Computed values

We ran MS2 on orthorhombic ZrSnS3 in Pnma and found that its calculated least direct gap is 1.14 eV. In the lab, ZrSnS3 (Pnma) shows a band gap of 1.16 eV (powder, optical measurement).

We ran r²SCANh on orthorhombic AgIO3 in Pca2_1 (on the r2SCAN+rVV10 structure) and found that its calculated least direct gap is 3.60 eV. When it is measured, the band gap is 3.4 eV (approximate value).

When orthorhombic perovskite SrHfO3 in Pnma (on the r2SCAN structure) is calculated with PBE0, the calculated least direct gap is 6.61 eV. In experiments on SrHfO3 (Pnma), the band gap is 6.1 eV (film, spectroscopic ellipsometry).

We ran HSE06+D3 on α-CoI2 (remark: D3 may have made this false) and found that its calculated least direct gap is 2.65 eV.

We ran r²SCAN+D4 on orthorhombic SmScO3 in Pnma (remark: 4f levels left out) and found that its calculated least direct gap is 5.01 eV. In the lab, SmScO3 (Pnma) shows a band gap of 5.55 eV (film, ellipsometry).

We ran B3LYP on Co4Nb2O9 in P-3c1 and found that its calculated least direct gap is 3.52 eV.

We ran HISS on monoclinic Sr2CaWO6 in P2_1/c (on the r2SCAN structure) and found that its calculated least direct gap is 5.42 eV. Measurements on it find an optical gap of 3.6 eV (at room temperature, from the onset of optical absorption).

We ran PBE+D3 on rhombohedral CdCl2 in R-3m and found that its calculated least direct gap is 3.67 eV. Measurements on it find a band gap of 6.4 eV (single crystal, near-normal-incidence reflectance).